First-principles data

With PW91, we obtain for the (010) chalcostibite copper antimony disulphide surface (t_film = 9.6 Å) a surface energy of 0.33 J/m².
Calculations on the (001) surface of natroxalate (NaCO2) (t_film = 20.8 Å) with GGA-PBEsol yield a surface energy of 1.76 J/m².
With r²SCAN, we obtain for the (100) surface of WMo5 (space group C2/m) (7.7 Å film) a surface energy of 3.27 J/m².
Calculations on the (11-20) rhombohedral ordered Cd0.5Hg0.5S0.5Te0.5 surface (space group R3m) (t_film = 8.7 Å) with GGA-PBE yield an electron affinity of 4.40 eV.
Calculations on a neutral Li vacancy (next to 3 Ge, 4 Hg, 4 Li and 3 Mg) in Li4MgHg2Ge (space group R3m) (32-atom cell, from the pure elements) with SevenNet-0 (machine-learned potential) yield a formation energy of 0.56 eV.
Calculations on the (010) orthorhombic AlIn2P3 surface (space group Imm2) (t_film = 6.1 Å) with GGA-PBEsol yield an ionization potential of 5.27 eV.
Calculations on the (100) orthorhombic NiYSi3 surface (space group Cmmm) (t_film = 5.8 Å) with GGA-PBEsol yield a work function of 4.37 eV.
With r2SCAN+D3(BJ), we obtain for a 2D sheet of monoclinic BiSbSeTe2 (space group P2/m) (2-layer slab) (remark: doubtful: the k-mesh, or the interpolation on it, may be too coarse) a cleavage energy of 0.29 J/m².
Calculations on rocksalt tantalum(IV) carbide with MS2 yield a density of states within about 0.2 eV of the Fermi level of 0.312 states/eV per atom and a mean Fermi velocity of 9.717 10⁵ m/s.
Calculations on a neutral Y vacancy in LaYNi2C4 (space group Pmm2) (32-atom cell, from the pure elements) with PET-MAD-S 1.6 (machine-learned potential) yield a formation energy of 3.24 eV.
Calculations on the (11-20) layered hexagonal aluminium nitride surface (t_film = 13.2 Å) with PET-OMat-S (machine-learned potential) yield a surface energy of 2.00 J/m².
With GGA-PBEsol, we obtain for the (110) zincblende indium monoantimonide surface (t_film = 13.8 Å) a calculated smallest direct gap of 0.504 eV. Experiment gives bulk InSb (F-43m) a band gap of 0.16 eV.
Calculations on the P(O) defect in cuprite-type disilver oxide (substituted fraction x = 1/8) with GGA-PBE (remark: doubtful: it includes the strain energy of another functional's geometry) yield a substitution energy of 1.25 eV.
With HSE, we obtain for rhombohedral ordered In0.5AlGa0.5O3 (space group R3) (remark: doubtful: it includes the strain energy of another functional's geometry) an energy of mixing from InAl3O6 and InGa3O6 in the R3 structure of 11.68 meV/atom.
Calculations on orthorhombic TaHf2Ge4Si2 (space group C222) with PET-OMat-S (machine-learned potential) yield a shear modulus (Hill average) of 85.67 GPa, a Young's modulus (Hill average) of 212.0 GPa, a highest zone-centre vibration of the computed cell of 346.6 cm⁻¹ and an energy of mixing from Ta3Ge4Si2 and Hf3Ge4Si2 in the C222 structure of -5.011 meV/atom.
With GGA-PBEsol, we obtain for the (11-20) trigonal ordered K0.5Li0.5NbSe2 surface (space group P-3m1) (t_film = 5.3 Å) a mean distance to the nearest neighbour of 2.604 Å, a distance between the film's outermost nuclei of 4.772 Å and a shortest distance between two atoms of 2.436 Å.
With revPBE+D3(BJ), we obtain for a 2D sheet of trigonal ordered InSe0.5S0.5 (space group P-3m1) (2-layer slab) a cleavage energy of 0.45 J/m².
Calculations on the (010) surface of TaAsP (space group C2/m) (10.0 Å film) with GGA-PBEsol yield a work function of 4.64 eV.
With GGA-PBE, we obtain for the As(Sb) defect in rhombohedral TlSbPF (space group R3m) (substituted fraction x = 1/7) a calculated widest gap near the Fermi level of 0.637 eV and a calculated gap between filled and empty levels of 0.637 eV.
With PBEsol+D3, we obtain for Zn4S3O (space group P-43m) a bulk modulus of 105 GPa.
Calculations on orthorhombic La2B3C (space group Amm2) with r2SCAN+SOC yield a calculated band gap of 0.00 eV.
Calculations on the (0001) β-trisilicon tetranitride surface (t_film = 5.8 Å) with GGA-PBEsol yield a surface energy of 2.77 J/m². In the lab, Si3N4 (phase not stated) shows a mean surface energy of 1.8 J/m² (clean powder surface).
Calculations on Zn2SeTe (space group P3m1) with Stillinger-Weber (force field) yield a shear modulus (Hill average) of 32.72 GPa, a Young's modulus (Hill average) of 86.13 GPa, an elastic constant C11 of 132.3 GPa, an elastic constant C12 of 63.27 GPa, an elastic constant C13 of 49.14 GPa and an elastic constant C33 of 118.8 GPa.
With revPBE, we obtain for orthorhombic IrTaSi2 (space group Pmn2_1) a density of states within about 0.2 eV of the Fermi level of 0.394 states/eV per atom.
Calculations on CsAgF3 (space group I4/mcm) with WC yield a density of states within about 0.2 eV of the Fermi level of 0.225 states/eV per atom.
Calculations on a neutral Pd vacancy in L12 ScPd3 (space group Pm-3m) (32-atom cell, Pd-rich) with PET-OMat-S (machine-learned potential) yield a formation energy of 1.66 eV.
Calculations on the (11-20) hexagonal iron monoantimonide surface (space group P6_3/mmc) (t_film = 8.0 Å) with GGA-PBE yield a net magnetic moment of 0.99 μB per atom.
Calculations on the Ti(Ca) defect (15-fold site) in orthorhombic AuCa2N (space group Cmcm) (x_Ti = 6.25%) with r²SCAN yield a lattice constant a of 3.486 Å, a lattice constant b of 17.90 Å, a lattice constant c of 4.924 Å, a mean distance from the doped site to its 2 nearest neighbours of 1.849 Å and a change in volume per atom of -2.387 %.
With PET-OMat-S (machine-learned potential), we obtain for NbSe2 (space group P63/mmc) (remark: doubtful: it includes the strain energy of another functional's geometry) a formation energy of -0.82 eV per atom.
With GGA-PBE, we obtain for the neutral V(Si) defect in tetragonal PdRuGdSi2 (space group I-4m2) (calculated in a cell of 25 atoms) a mean outward shift of the defect site's first shell of neighbours of 0.014 Å and a largest shift of a host atom of 0.085 Å.
Calculations on the neutral V(Ca) defect in tetragonal SnCa2Ge2 (space group P4/mbm) (calculated in a cell of 30 atoms) with r²SCAN yield a density of states within about 0.4 eV of the Fermi level of 0.429 states/eV per atom.
Calculations on GeSi5N8 (space group R-3m) with HSE06@PBE yield a calculated widest gap near the Fermi level of 3.752 eV and a calculated gap between filled and empty levels of 3.752 eV.